## monoclinic SnSe2 (space group P2_1, No. 4)
r²SCAN results
atomic volume: 33.9 Å³/atom
lab value: SnSe2 (P-3m1): volume = 25.73 Å³/atom (diffraction)

## cubic TaRh7 (space group Fm-3m, No. 225)
GGA-PBEsol results
atomic volume: 13.9 Å³/atom

## Ga2BP3 (space group I-4m2)
LAK results
atomic volume: 17.7 Å³/atom

## orthorhombic Ag4Cd (space group Immm, No. 71)
GGA-PBEsol results
atomic volume: 17.2 Å³/atom

## tetragonal TaPt8 (space group I4/mmm, No. 139), -1.6% uniaxial deformation along [100]
EAM (force field) results
atomic volume: 15.3 Å³/atom

## tetragonal LiInO2 (space group I4_1/amd, No. 141)
r²SCAN results
atomic volume: 10.9 Å³/atom

## tetragonal HfZn (space group P4/mmm, No. 123)
PET-MAD-S 1.6 (machine-learned potential) results
atomic volume: 17.6 Å³/atom

## Lu2Sn2O7 (space group C2/m)
HISS results
atomic volume: 15.3 Å³/atom

## tetragonal MgAlGaSnAs4 (space group I-4, No. 82)
r²SCAN results
atomic volume: 25.1 Å³/atom

## cubic MgLu3C (space group Pm-3m, No. 221)
PET-OMAD-S (machine-learned potential) results
atomic volume: 21.6 Å³/atom

## Ca5Mg (space group P-62m)
GGA-PBEsol results
atomic volume: 36.9 Å³/atom

## tetragonal MgIn2Se4 (space group I422, No. 97)
WC results
atomic volume: 25.3 Å³/atom

## orthorhombic TiNbGaAl (space group Pmmm, No. 47)
vdW-DF3-opt2 results
atomic volume: 15.9 Å³/atom

## orthorhombic AgCu3 (space group Pmmm, No. 47)
GGA-PBEsol results
atomic volume: 12.7 Å³/atom

## orthorhombic SiO2 (space group Ibam, No. 72), (010) in-plane biaxial strain of -3.6%
GGA-PBEsol results
atomic volume: 12.6 Å³/atom
lab value: unstrained SiO2 (P3221): volume = 12.55 Å³/atom (diffraction)

## rhombohedral Hf3Se5Te (space group R3, No. 146)
rVV10 results
atomic volume: 26.9 Å³/atom

## tetragonal AgCuCdSiSe4 (space group I-4, No. 82), +1.2% uniaxial deformation along [110]
r²SCAN results
atomic volume: 24.0 Å³/atom

## trigonal Ga3NAs2 (space group P3m1, No. 156), under 1.5 GPa pressure
GGA-PBEsol results
atomic volume: 18.4 Å³/atom

## orthorhombic Y2CuAgSn (space group Amm2, No. 38)
r²SCAN results
atomic volume: 22.5 Å³/atom

## tetragonal Sc3Ru2Zn (space group P4/mmm, No. 123)
GGA-PBEsol results
atomic volume: 16.6 Å³/atom

## tetragonal CrAl2ScN (space group P4/mmm, No. 123)
GGA-PBEsol results
atomic volume: 13.6 Å³/atom

## orthorhombic SrZrO3 (space group Pnma, No. 62), (001) in-plane biaxial strain of +1%
r²SCAN results
atomic volume: 14.1 Å³/atom
lab value: unstrained SrZrO3 (Pnma): volume = 13.79 Å³/atom (diffraction)

## monoclinic K2TiCl2I4 (space group C2/m, No. 12)
HSE results
atomic volume: 37.2 Å³/atom

## hexagonal CsAcSe2 (space group P6_3/mmc, No. 194), (11-20) in-plane biaxial strain of -0.8%
TPSS results
atomic volume: 38.7 Å³/atom